Relaxed structures from a DFT study of Y on Al's site in LaAlO3 (R-3c)

They can include metastable forms and reference structures, such as a clean host or a free molecule. Learned potentials proposed many of the starting structures, and made any amorphous part.

A periodic cell (Al15La16O48Y), relaxed in r2SCAN with forces of up to 0.18 eV/Å left:
80
Lattice="-5.3688 3.0997 8.7405 -5.3688 -3.0997 -8.7405 0 -6.1993 8.7405" pbc="T T T"
La -5.37 -3.095 -5.417
Al -2.685 -1.55 -4.37
O -5.255 -4.639 -3.282
O -6.76 -2.419 -3.276
O -4.08 -2.226 -3.265
Al -5.369 -3.099 -2.189
La -5.36 -6.105 -1.102
O -6.66 -3.973 -1.11
O -3.978 -3.783 -1.1
La -7.978 -1.606 -1.1
O -5.481 -1.558 -1.094
La -2.769 -1.585 -1.101
Al -2.685 -4.65 0.001
Al -5.37 -0.001 0.001
Y -0.001 -0.001 0.002
O -6.763 -5.593 1.034
O -2.499 -3.05 1.026
O -6.831 -0.637 1.044
La -5.368 -3.101 1.11
O -5.013 -7.585 1.191
O -4.069 -5.184 1.168
O -7.828 -3.169 1.15
O -9.434 -1.15 1.205
O -4.198 -0.925 1.157
O -1.644 -0.535 1.221
Al -5.352 -6.15 2.22
Al -8.019 -1.59 2.222
Al -2.735 -1.559 2.221
O -6.655 -7.165 3.212
O -1.215 -2.184 3.222
O -8.247 0.031 3.232
La -8.067 -4.661 3.283
La -2.667 -4.657 3.285
O -5.605 -4.642 3.291
O -3.927 -2.539 3.274
O -6.586 -2.137 3.285
La -5.374 0.021 3.284
O -3.961 -6.763 3.387
O -9.247 -2.502 3.379
O -2.915 -0.056 3.398
Al -5.369 -3.1 4.371
Al -0.001 -3.1 4.371
Al -2.685 1.55 4.371
O -7.825 -6.144 5.344
O -1.492 -3.698 5.364
O -6.778 0.563 5.356
La -5.368 -6.221 5.458
O -2.492 -6.232 5.511
O -4.153 -4.065 5.456
O -9.524 -4.015 5.521
O -6.812 -3.661 5.467
O -5.134 -1.557 5.45
La -8.073 -1.545 5.459
La -2.676 -1.541 5.46
O -4.084 0.965 5.53
Al -8.005 -4.641 6.52
Al -2.72 -4.61 6.52
Al -5.387 -0.051 6.522
O -9.094 -5.663 7.522
O -1.305 -5.049 7.538
O -5.725 1.386 7.55
O -6.542 -5.274 7.586
La -5.368 -3.099 7.63
O -2.91 -3.031 7.592
O -6.67 -1.016 7.574
O -3.909 -5.563 7.699
O -8.239 -3.15 7.718
O -3.976 -0.606 7.708
Al -2.686 -1.55 8.741
La -7.97 -4.614 9.847
O -5.258 -4.642 9.835
La -2.76 -4.593 9.842
O -6.761 -2.417 9.841
La -5.379 -0.093 9.844
O -4.081 -2.227 9.852
Al -5.37 -3.101 10.932
O -6.658 -3.973 12.008
O -3.98 -3.782 12.019
O -5.485 -1.561 12.024
La -5.367 -3.103 14.159

A periodic cell (Al15La16O48Y, charge +2), relaxed in r2SCAN with forces of up to 0.16 eV/Å left:
80
Lattice="-5.3688 3.0997 8.7405 -5.3688 -3.0997 -8.7405 0 -6.1993 8.7405" pbc="T T T"
La -5.308 -3.072 -5.42
O -5.267 -4.653 -3.266
O -6.777 -2.447 -3.318
O -4.1 -2.255 -3.334
Al -5.389 -3.114 -2.225
O -5.462 -1.521 -1.16
La -2.974 -1.517 -1.239
La -5.341 -6.078 -1.119
O -6.668 -3.925 -1.108
O -3.989 -3.776 -1.118
La -7.877 -1.583 -1.129
Al -8.044 -4.626 -0.018
O -1.054 -1.713 -0.042
O -6.755 -5.58 1.014
O -1.626 -0.783 0.995
O -6.82 -0.648 1.022
O -4.084 -5.335 1.062
La -5.351 -3.137 1.1
O -4.197 -0.949 1.137
O -5.147 -7.686 1.226
O -7.875 -3.175 1.155
O -2.656 -3.202 1.199
O -9.424 -1.07 1.244
Al -5.345 -6.171 2.188
Al -7.99 -1.581 2.218
Al -2.761 -1.648 2.214
O -6.627 -7.084 3.241
O -5.499 -4.628 3.237
O -6.557 -2.173 3.24
O -1.199 -2.165 3.222
La -5.351 -0.003 3.236
O -2.78 0.006 3.197
O -3.926 -6.823 3.309
La -8.008 -4.656 3.284
La -2.7 -4.657 3.258
O -8.086 0.012 3.319
O -9.234 -2.471 3.39
O -3.919 -2.445 3.361
Al -8.025 -7.731 4.336
Al -10.719 -3.082 4.381
Al -5.357 -3.089 4.358
O -7.817 -6.152 5.339
O -1.473 -3.728 5.335
La -5.375 -6.165 5.397
O -6.795 -3.696 5.405
O -5.193 -1.559 5.444
La -2.648 -1.565 5.41
O -2.586 -6.196 5.477
O -9.499 -3.987 5.508
O -4.154 -4.029 5.454
La -8.054 -1.555 5.468
O -6.722 0.774 5.605
O -4.114 0.974 5.553
Al -7.978 -4.624 6.489
Al -2.722 -4.586 6.499
Al -5.362 -0.131 6.48
O -9.071 -5.665 7.451
O -1.32 -5.109 7.52
O -2.879 -2.961 7.53
O -6.545 -5.26 7.584
La -5.375 -3.116 7.629
O -6.63 -0.912 7.62
O -3.932 -5.476 7.72
O -8.171 -3.11 7.653
O -4.032 -0.463 7.736
Al -5.379 -6.173 8.746
Y -10.619 -6.141 8.661
Al -8.035 -1.532 8.744
La -2.737 -4.551 9.81
O -6.735 -2.443 9.841
O -4.042 -2.309 9.809
O -5.267 -4.674 9.872
La -7.957 -4.586 9.862
La -5.258 -0.182 9.997
Al -5.349 -3.134 10.922
O -6.624 -3.965 12.04
O -3.959 -3.787 12.012
O -5.442 -1.579 12.03
Al -8.023 -4.625 13.114
La -5.367 -3.021 14.053

A periodic cell (Al39La40O120Y), relaxed in r2SCAN:
200
Lattice="-2.6844 -4.6495 13.1107 8.0532 7.7492 8.7405 -13.4219 1.5498 4.3702" pbc="T T T"
Y 0 0 0
La -5.383 0 3.289
La -0.001 -0.003 3.348
O -1.267 2.161 3.274
O -2.919 -0.034 3.371
O 1.431 2.537 3.362
Al -8.033 1.559 4.37
Al -2.696 1.551 4.38
O -9.472 0.921 5.448
O -2.515 3.114 5.449
La -2.685 -1.55 5.47
O -6.796 0.637 5.48
O -1.422 0.643 5.476
O 1.257 0.908 5.468
O -4.125 0.97 5.487
O -7.889 3.103 5.478
La -5.368 3.111 5.465
La -0.003 3.1 5.467
O 2.869 3.082 5.5
Al -5.363 0.012 6.556
Al -0.002 0 6.572
Al -2.684 4.65 6.555
Al 2.673 4.635 6.553
O -3.916 -0.61 7.609
O -10.907 1.565 7.649
La -2.685 1.557 7.642
O -9.319 3.747 7.643
O -3.955 3.724 7.622
O 1.405 3.741 7.641
La 5.287 6.163 7.632
O -6.607 -0.927 7.658
O -1.254 -0.913 7.657
O -9.271 -0.603 7.66
O -0.157 1.548 7.655
La -8.045 1.56 7.652
O -5.549 1.551 7.666
O -6.638 4.024 7.665
O -1.275 4.003 7.655
O 4.089 4.013 7.667
Al -8.053 -1.55 8.741
Al -2.691 -1.537 8.73
Al -5.364 3.102 8.738
Al -0.002 3.098 8.74
Al -10.738 3.108 8.752
O -4.172 -2.133 9.746
O -1.444 -2.46 9.837
O -13.271 0.005 9.835
La -10.74 0 9.841
O -7.875 -0.005 9.848
La -5.376 0.019 9.823
O -2.528 0.007 9.839
La -0.001 0.018 9.831
O -9.469 2.174 9.822
O -4.096 2.189 9.819
O 1.271 2.196 9.827
O -1.412 2.461 9.836
La -8.063 4.636 9.832
O -5.161 4.637 9.815
La -2.671 4.643 9.827
O 0.152 4.648 9.827
La 2.669 4.631 9.839
O 1.226 7.116 9.806
O -6.787 2.474 9.851
O -1.432 6.833 9.85
O 3.855 6.799 9.873
O 6.418 7.167 9.948
Al -5.415 -3.056 10.883
Al -8.061 1.55 10.933
Al -2.683 1.569 10.918
Al 2.685 1.55 10.926
Al -5.383 6.14 10.883
Al 0.012 6.192 10.916
Al 5.311 6.18 10.967
O -4.012 -3.527 11.906
O -5.679 7.581 11.919
O -10.907 -1.566 12.036
La -8.076 -1.545 12.011
O -5.609 -1.486 11.974
La -2.678 -1.458 12.001
O -0.173 -1.543 12.033
O -9.324 0.616 12.011
O 1.415 0.633 11.996
O -3.959 0.66 12.013
O -11.995 0.912 12.01
O -1.27 0.919 12.021
O -6.648 0.955 12.045
La -10.746 3.1 12.02
O -8.268 3.08 12.035
La -5.363 3.083 12.014
O -2.841 3.107 12.006
La 0.005 3.098 12.023
O 2.515 3.087 12.032
O -6.652 5.182 11.968
O 4.114 5.235 12.026
O -1.251 5.289 12.016
O -3.938 5.563 12.035
O 1.433 5.554 12.003
La -2.609 7.695 12.001
O -0.135 7.745 12.019
Al -10.741 0.006 13.11
Al -5.388 0.012 13.107
Al 0.008 0.018 13.114
Al -8.061 4.632 13.107
Al -2.665 4.638 13.114
Al 2.688 4.644 13.111
O -7.917 -3.095 14.203
La -5.443 -3.045 14.221
O -9.486 -0.904 14.219
O -4.115 -0.912 14.186
O -12.166 -0.584 14.196
O -6.802 -0.639 14.206
O -5.212 1.543 14.215
O -10.568 1.564 14.19
La -8.059 1.552 14.199
La -2.69 1.566 14.207
O 0.216 1.57 14.187
La 2.694 1.551 14.201
O -6.784 3.731 14.201
O -1.405 3.695 14.177
O 3.943 3.739 14.212
O -9.468 4.018 14.225
O -4.094 3.99 14.209
O 1.271 4.034 14.211
La -5.375 6.107 14.22
O -2.444 6.135 14.248
O -7.88 6.194 14.188
La 0.022 6.195 14.211
O 2.854 6.216 14.185
O -2.374 -2.931 14.302
O -1.4 -0.532 14.254
O -4.041 8.177 14.315
Al -13.363 -1.53 15.255
Al -8.065 -1.542 15.305
Al -2.669 -1.491 15.338
Al -5.37 3.081 15.304
Al 0.008 3.1 15.288
Al -2.639 7.705 15.338
O -14.471 -2.516 16.274
O -11.907 -2.149 16.349
O -9.278 -2.467 16.416
O -6.621 -2.183 16.372
La -10.722 0.019 16.383
O -8.206 0.002 16.394
La -5.383 0.008 16.395
O -2.892 0.013 16.405
La 0.01 0.013 16.389
O -6.641 2.19 16.385
O -1.266 2.175 16.37
O -9.324 2.454 16.394
O -3.957 2.46 16.402
O 1.416 2.476 16.4
La -8.052 4.633 16.39
O -5.525 4.643 16.383
La -2.677 4.63 16.4
La 2.687 4.65 16.381
O 5.218 4.646 16.387
O -0.179 4.655 16.373
O -6.609 7.11 16.385
O -3.881 6.783 16.476
Al -2.689 1.548 17.483
Al 2.685 1.542 17.469
Al -8.051 1.552 17.482
Al -5.362 6.187 17.492
La -13.34 -1.514 18.589
O -12.142 0.636 18.555
O -6.778 0.648 18.566
O -1.415 0.627 18.557
O -9.459 0.91 18.58
O -4.097 0.925 18.599
O 1.266 0.903 18.578
O -7.896 3.103 18.566
La -5.368 3.092 18.581
O -2.505 3.099 18.556
La -0.011 3.087 18.57
O 2.854 3.085 18.573
O -4.136 5.261 18.613
O 1.218 5.252 18.562
O -6.798 5.564 18.565
O -1.447 5.577 18.564
Al -8.051 4.651 19.65
Al -10.725 0.014 19.669
Al -2.69 4.638 19.666
O -0.163 1.546 20.743
O -10.922 1.568 20.721
O -3.928 3.68 20.734
O -6.63 4.007 20.746
O -1.257 4.013 20.742
O -5.538 1.536 20.773
La -2.685 1.539 20.756
La -8.05 1.55 20.753
O -9.31 3.743 20.753
O 1.419 3.729 20.774
La -5.367 6.199 20.753
Al -5.357 3.099 21.842
Al -0.02 3.091 21.852
O -9.484 2.112 22.859
O -6.786 2.489 22.947
La -2.669 4.648 22.932
La -8.053 4.653 22.874
O -5.134 4.684 22.851

A periodic cell (Al15La16O48Y), relaxed in HSE06:
80
Lattice="-5.3688 3.0997 8.7405 -5.3688 -3.0997 -8.7405 0 -6.1993 8.7405" pbc="T T T"
La -5.37 -3.098 -5.416
Al -2.685 -1.55 -4.369
O -5.224 -4.636 -3.284
O -6.771 -2.439 -3.275
O -4.094 -2.197 -3.261
Al -5.369 -3.1 -2.189
La -5.359 -6.105 -1.103
O -6.649 -3.995 -1.114
O -3.968 -3.767 -1.1
La -7.978 -1.611 -1.098
O -5.505 -1.561 -1.091
La -2.775 -1.587 -1.101
Al -2.685 -4.65 0.001
Al -5.37 0 0.001
Y 0 -0.001 0.002
O -6.775 -5.609 1.037
O -2.476 -3.049 1.024
O -6.838 -0.614 1.049
O -7.806 -3.163 1.143
La -5.367 -3.099 1.12
O -4.996 -7.587 1.181
O -4.079 -5.165 1.169
O -9.447 -1.16 1.198
O -4.204 -0.941 1.155
O -1.646 -0.515 1.22
Al -5.351 -6.155 2.216
Al -8.025 -1.588 2.218
Al -2.73 -1.555 2.219
O -6.643 -7.188 3.213
O -1.207 -2.165 3.226
O -8.272 0.026 3.24
La -8.062 -4.662 3.286
La -2.67 -4.653 3.29
O -5.621 -4.646 3.293
O -3.919 -2.554 3.271
O -6.582 -2.124 3.284
La -5.375 0.013 3.287
O -3.95 -6.749 3.384
O -9.239 -2.526 3.374
O -2.938 -0.056 3.401
Al -5.37 -3.1 4.371
Al -0.001 -3.1 4.371
Al -2.685 1.55 4.371
O -7.801 -6.144 5.342
O -1.5 -3.674 5.369
O -5.118 -1.553 5.449
O -6.789 0.549 5.359
La -5.364 -6.212 5.455
O -2.467 -6.226 5.503
O -4.157 -4.075 5.458
O -9.533 -4.034 5.517
O -6.82 -3.646 5.471
La -8.069 -1.546 5.452
La -2.677 -1.538 5.458
O -4.096 0.988 5.53
Al -8.009 -4.645 6.524
Al -2.714 -4.612 6.524
Al -5.389 -0.045 6.526
O -9.094 -5.684 7.522
O -1.292 -5.04 7.544
O -6.535 -5.259 7.588
La -5.372 -3.101 7.622
O -2.933 -3.037 7.599
O -6.66 -1.036 7.574
O -5.744 1.387 7.561
O -3.901 -5.587 7.693
O -8.264 -3.151 7.719
O -3.965 -0.591 7.706
Al -2.685 -1.55 8.741
La -7.966 -4.615 9.844
O -5.235 -4.638 9.832
La -2.762 -4.589 9.841
O -6.771 -2.434 9.843
La -5.381 -0.093 9.845
O -4.09 -2.204 9.856
Al -5.37 -3.1 10.931
O -6.646 -4.002 12.003
O -3.967 -3.76 12.017
O -5.515 -1.564 12.026
La -5.367 -3.103 14.156

A periodic cell (Al15La16O48Y, charge +1, net moment 1 μB), relaxed in HSE06:
80
Lattice="-5.3688 3.0997 8.7405 -5.3688 -3.0997 -8.7405 0 -6.1993 8.7405" pbc="T T T"
La -5.364 -3.094 -5.412
O -5.222 -4.63 -3.287
O -6.766 -2.437 -3.275
O -4.103 -2.174 -3.258
Al -5.367 -3.1 -2.192
La -5.369 -6.109 -1.089
O -6.653 -3.983 -1.113
O -3.962 -3.771 -1.107
La -7.928 -1.594 -1.108
O -5.494 -1.56 -1.077
La -2.86 -1.563 -1.054
Al -8.059 -4.634 0.003
O -6.778 -5.593 1.043
O -2.488 -3.072 1.044
O -5.035 -7.613 1.148
O -7.819 -3.149 1.141
La -5.373 -3.122 1.131
O -6.848 -0.6 1.066
O -4.081 -5.194 1.153
O -4.216 -0.941 1.163
O -1.653 -0.574 1.16
O -9.455 -1.108 1.258
Al -5.353 -6.17 2.202
Al -8.007 -1.601 2.234
Al -2.722 -1.565 2.217
O -6.634 -7.183 3.213
O -1.196 -2.164 3.229
O -3.946 -6.787 3.336
La -8.041 -4.67 3.28
O -5.587 -4.661 3.296
La -2.68 -4.647 3.287
O -3.907 -2.539 3.285
O -6.558 -2.152 3.271
La -5.341 0.001 3.25
O -9.228 -2.527 3.383
O -8.163 -0.006 3.373
O -2.896 -0.049 3.364
Al -2.718 -7.692 4.373
Al -10.731 -3.097 4.38
Al -5.361 -3.101 4.373
Al -2.678 1.543 4.364
O -7.81 -6.15 5.342
La -5.373 -6.196 5.448
O -1.485 -3.682 5.369
O -5.135 -1.545 5.446
La -2.659 -1.545 5.444
O -6.792 0.61 5.425
O -2.487 -6.208 5.493
O -4.152 -4.061 5.461
O -9.516 -4.015 5.521
O -6.81 -3.664 5.471
La -8.091 -1.604 5.489
O -4.083 0.948 5.502
Al -8.008 -4.654 6.526
Al -2.714 -4.599 6.524
Al -5.317 -0.092 6.549
O -5.849 1.465 7.318
O -9.101 -5.694 7.514
O -6.548 -5.274 7.592
O -1.313 -5.023 7.573
La -5.372 -3.118 7.636
O -2.941 -3.002 7.585
O -6.636 -1.016 7.588
O -3.922 -5.561 7.699
O -8.244 -3.151 7.716
O -3.976 -0.528 7.743
Al -8.046 -1.55 8.745
Y -5.377 3.067 8.711
Al -5.384 -6.188 8.754
La -7.982 -4.603 9.84
O -5.239 -4.641 9.84
La -2.743 -4.592 9.836
O -6.769 -2.437 9.851
O -4.09 -2.206 9.854
La -5.378 -0.118 9.914
Al -5.367 -3.111 10.933
O -6.637 -4.005 12.023
O -3.963 -3.764 12.015
O -5.505 -1.554 12.016
La -5.346 -3.077 14.13

A periodic cell (Al15La16O48Y, charge +2), relaxed in HSE06 with forces of up to 0.12 eV/Å left:
80
Lattice="-5.3688 3.0997 8.7405 -5.3688 -3.0997 -8.7405 0 -6.1993 8.7405" pbc="T T T"
La -5.301 -3.07 -5.41
O -5.247 -4.651 -3.27
O -6.795 -2.463 -3.307
O -4.117 -2.229 -3.337
Al -5.39 -3.114 -2.227
La -2.977 -1.519 -1.251
O -5.465 -1.526 -1.156
La -5.336 -6.068 -1.119
O -6.657 -3.941 -1.107
O -3.977 -3.766 -1.127
La -7.879 -1.592 -1.131
Al -8.044 -4.627 -0.017
O -1.07 -1.676 -0.015
O -6.769 -5.597 1.021
O -1.635 -0.775 0.98
O -6.832 -0.626 1.021
O -4.103 -5.311 1.057
O -7.86 -3.172 1.149
La -5.352 -3.143 1.109
O -4.211 -0.965 1.144
O -5.117 -7.68 1.221
O -2.641 -3.207 1.208
O -9.442 -1.082 1.251
Al -5.343 -6.173 2.188
Al -7.995 -1.582 2.215
Al -2.761 -1.646 2.215
O -6.609 -7.114 3.242
O -5.515 -4.633 3.245
O -6.546 -2.161 3.233
O -1.187 -2.145 3.218
La -5.348 -0.007 3.233
O -2.807 0.006 3.203
O -3.905 -6.805 3.3
La -8.001 -4.652 3.282
La -2.702 -4.653 3.262
O -8.106 0.004 3.327
O -9.223 -2.499 3.388
O -3.907 -2.465 3.364
Al -8.025 -7.732 4.336
Al -10.719 -3.082 4.379
Al -5.357 -3.089 4.359
O -7.797 -6.146 5.326
O -1.486 -3.708 5.329
La -5.371 -6.167 5.389
O -6.809 -3.675 5.407
O -5.177 -1.555 5.44
La -2.65 -1.566 5.407
O -2.566 -6.194 5.474
O -9.513 -4.004 5.511
O -4.166 -4.041 5.463
La -8.057 -1.55 5.465
O -6.743 0.754 5.617
O -4.134 0.997 5.555
Al -7.982 -4.63 6.491
Al -2.715 -4.585 6.501
Al -5.363 -0.133 6.479
O -9.062 -5.693 7.453
O -1.297 -5.093 7.512
O -2.892 -2.963 7.535
O -6.53 -5.25 7.575
La -5.371 -3.114 7.623
O -6.617 -0.934 7.625
O -3.918 -5.489 7.726
O -8.189 -3.12 7.661
O -4.028 -0.447 7.733
Al -5.379 -6.175 8.744
Y -10.615 -6.133 8.666
Al -8.034 -1.534 8.745
La -2.746 -4.545 9.809
O -6.748 -2.46 9.847
O -4.052 -2.297 9.808
O -5.251 -4.672 9.867
La -7.954 -4.587 9.864
La -5.267 -0.177 9.986
Al -5.348 -3.133 10.922
O -6.608 -3.993 12.039
O -3.942 -3.765 12.006
O -5.463 -1.578 12.026
Al -8.023 -4.626 13.112
La -5.372 -3.028 14.048

A periodic cell (Al15La16O48Y, charge +2), relaxed in DD-RSH-CAM with forces of up to 0.18 eV/Å left:
80
Lattice="-5.3688 3.0997 8.7405 -5.3688 -3.0997 -8.7405 0 -6.1993 8.7405" pbc="T T T"
La -5.303 -3.071 -5.401
O -5.25 -4.65 -3.27
O -6.794 -2.462 -3.304
O -4.114 -2.235 -3.337
Al -5.39 -3.115 -2.227
O -5.467 -1.532 -1.153
La -2.982 -1.521 -1.25
La -5.336 -6.059 -1.121
O -6.656 -3.938 -1.104
O -3.978 -3.771 -1.132
La -7.876 -1.593 -1.139
Al -8.041 -4.628 -0.017
O -1.085 -1.653 0.011
O -6.77 -5.587 1.026
O -1.632 -0.774 1.001
O -6.823 -0.631 1.023
O -4.102 -5.313 1.055
O -7.874 -3.171 1.142
La -5.352 -3.138 1.111
O -4.206 -0.957 1.143
O -5.123 -7.668 1.225
O -2.653 -3.203 1.203
O -9.428 -1.071 1.248
Al -5.341 -6.172 2.189
Al -7.995 -1.581 2.213
Al -2.765 -1.646 2.216
O -6.607 -7.107 3.249
O -5.5 -4.636 3.247
O -6.556 -2.173 3.234
O -1.196 -2.154 3.222
La -5.345 -0.011 3.226
O -2.804 0.005 3.21
O -3.902 -6.809 3.298
La -7.995 -4.65 3.286
La -2.692 -4.649 3.26
O -8.101 0.006 3.33
O -9.232 -2.491 3.382
O -3.914 -2.457 3.362
Al -8.023 -7.731 4.334
Al -10.719 -3.081 4.377
Al -5.357 -3.091 4.357
O -7.81 -6.153 5.333
O -1.476 -3.714 5.333
La -5.373 -6.168 5.393
O -6.798 -3.691 5.409
O -5.189 -1.562 5.437
La -2.646 -1.567 5.406
O -2.568 -6.199 5.475
O -9.505 -3.994 5.504
O -4.154 -4.032 5.461
La -8.055 -1.561 5.465
O -4.139 0.989 5.549
O -6.741 0.751 5.62
Al -7.983 -4.633 6.492
Al -2.71 -4.587 6.5
Al -5.364 -0.145 6.471
O -9.071 -5.682 7.448
O -1.303 -5.103 7.508
O -2.885 -2.967 7.541
O -6.538 -5.261 7.579
La -5.376 -3.117 7.621
O -6.619 -0.93 7.626
O -3.924 -5.485 7.721
O -8.184 -3.12 7.661
O -4.032 -0.454 7.723
Al -5.377 -6.176 8.743
Y -10.617 -6.122 8.675
Al -8.034 -1.534 8.746
La -2.752 -4.543 9.81
O -6.746 -2.456 9.849
O -4.053 -2.3 9.804
O -5.257 -4.669 9.863
La -7.947 -4.582 9.869
La -5.268 -0.176 9.985
Al -5.349 -3.133 10.921
O -6.606 -3.994 12.04
O -3.939 -3.769 11.998
O -5.451 -1.579 12.021
Al -8.023 -4.624 13.111
La -5.368 -3.024 14.03

A periodic cell (Al15La16O48Y), relaxed in DD-RSH-CAM:
80
Lattice="-5.3688 3.0997 8.7405 -5.3688 -3.0997 -8.7405 0 -6.1993 8.7405" pbc="T T T"
La -5.369 -3.095 -5.411
Al -2.685 -1.55 -4.369
O -5.225 -4.635 -3.283
O -6.771 -2.441 -3.274
O -4.094 -2.2 -3.26
Al -5.369 -3.1 -2.189
La -5.358 -6.101 -1.105
O -6.649 -3.993 -1.114
O -3.968 -3.764 -1.101
La -7.974 -1.608 -1.1
O -5.502 -1.562 -1.091
La -2.773 -1.583 -1.102
Al -2.685 -4.65 0.001
Al -5.37 0 0.001
Y -0.001 0.001 0.002
O -6.777 -5.605 1.04
O -2.483 -3.053 1.027
O -7.814 -3.162 1.139
La -5.369 -3.102 1.121
O -6.831 -0.617 1.052
O -5.009 -7.585 1.183
O -4.077 -5.172 1.163
O -9.44 -1.153 1.2
O -4.201 -0.939 1.15
O -1.641 -0.529 1.221
Al -5.349 -6.156 2.215
Al -8.027 -1.589 2.217
Al -2.73 -1.553 2.218
O -6.645 -7.18 3.219
O -1.211 -2.167 3.232
O -8.265 0.024 3.245
La -8.057 -4.658 3.287
O -5.609 -4.647 3.292
La -2.67 -4.649 3.29
O -3.925 -2.543 3.272
O -6.587 -2.132 3.284
La -5.373 0.013 3.288
O -3.948 -6.754 3.38
O -9.246 -2.522 3.37
O -2.93 -0.052 3.396
Al -5.37 -3.1 4.371
Al -0.001 -3.1 4.371
Al -2.685 1.55 4.371
O -7.808 -6.148 5.347
O -1.493 -3.678 5.373
O -5.13 -1.553 5.45
O -6.792 0.554 5.363
La -5.365 -6.211 5.455
O -2.474 -6.224 5.497
O -4.152 -4.067 5.459
O -9.528 -4.032 5.511
O -6.814 -3.657 5.471
La -8.068 -1.551 5.452
La -2.681 -1.542 5.457
O -4.094 0.981 5.524
Al -8.01 -4.647 6.525
Al -2.712 -4.611 6.525
Al -5.39 -0.043 6.527
O -9.098 -5.672 7.521
O -1.299 -5.047 7.542
O -6.538 -5.261 7.592
La -5.371 -3.098 7.621
O -2.926 -3.038 7.604
O -6.662 -1.028 7.579
O -5.729 1.386 7.559
O -3.908 -5.582 7.69
O -8.257 -3.146 7.715
O -3.963 -0.595 7.703
Al -2.685 -1.55 8.741
La -7.968 -4.616 9.844
O -5.238 -4.637 9.833
La -2.764 -4.594 9.842
O -6.772 -2.437 9.843
La -5.383 -0.1 9.848
O -4.089 -2.207 9.857
Al -5.371 -3.1 10.931
O -6.646 -4.001 12.002
O -3.967 -3.758 12.016
O -5.513 -1.565 12.025
La -5.37 -3.104 14.151

A periodic cell (Al15La16O48Y, charge +1, net moment 1 μB), relaxed in DD-RSH-CAM:
80
Lattice="-5.3688 3.0997 8.7405 -5.3688 -3.0997 -8.7405 0 -6.1993 8.7405" pbc="T T T"
La -5.363 -3.093 -5.411
Al -5.364 -6.198 -4.36
O -5.226 -4.629 -3.286
O -6.764 -2.437 -3.273
O -4.104 -2.173 -3.259
Al -5.366 -3.099 -2.192
La -5.371 -6.108 -1.087
O -6.652 -3.979 -1.111
O -3.96 -3.768 -1.11
La -7.924 -1.591 -1.107
O -5.492 -1.56 -1.078
La -2.855 -1.559 -1.049
Al -8.058 -4.634 0.003
O -6.779 -5.588 1.046
O -2.496 -3.075 1.049
O -4.079 -5.201 1.147
O -7.825 -3.148 1.14
La -5.375 -3.127 1.133
O -6.84 -0.604 1.069
O -5.05 -7.612 1.151
O -4.212 -0.937 1.159
O -1.647 -0.587 1.162
O -9.447 -1.103 1.256
Al -5.353 -6.171 2.2
Al -8.01 -1.599 2.234
Al -2.719 -1.563 2.217
O -6.636 -7.174 3.219
O -1.201 -2.17 3.235
La -5.336 -0.002 3.24
O -3.948 -6.788 3.332
La -8.036 -4.668 3.28
O -5.576 -4.661 3.294
La -2.681 -4.641 3.285
O -3.913 -2.525 3.286
O -6.564 -2.16 3.272
O -9.235 -2.522 3.38
O -8.156 -0.004 3.38
O -2.887 -0.046 3.361
Al -2.729 -7.686 4.362
Al -5.362 -3.099 4.374
Al -2.678 1.543 4.365
O -7.818 -6.154 5.347
La -5.375 -6.192 5.447
O -1.48 -3.688 5.371
O -5.146 -1.541 5.449
La -2.66 -1.547 5.445
O -6.794 0.611 5.419
O -2.494 -6.21 5.485
O -4.146 -4.051 5.46
O -9.51 -4.008 5.516
O -6.805 -3.674 5.472
La -8.099 -1.618 5.49
O -4.079 0.94 5.499
Al -8.008 -4.657 6.528
Al -2.712 -4.6 6.524
Al -5.309 -0.092 6.56
O -5.844 1.461 7.309
O -9.104 -5.681 7.516
O -6.552 -5.278 7.596
O -1.321 -5.033 7.57
La -5.369 -3.117 7.637
O -2.933 -3.002 7.589
O -6.636 -1.011 7.594
O -3.929 -5.557 7.695
O -8.237 -3.147 7.712
O -3.972 -0.535 7.74
Al -8.045 -1.549 8.745
Y -5.377 3.064 8.71
Al -5.383 -6.186 8.752
La -7.985 -4.604 9.839
O -5.242 -4.64 9.839
La -2.743 -4.595 9.836
O -6.77 -2.438 9.853
O -4.09 -2.209 9.854
La -5.377 -0.122 9.918
Al -5.368 -3.111 10.933
O -6.639 -4.001 12.022
O -3.966 -3.766 12.016
O -5.501 -1.554 12.015
La -5.344 -3.079 14.128
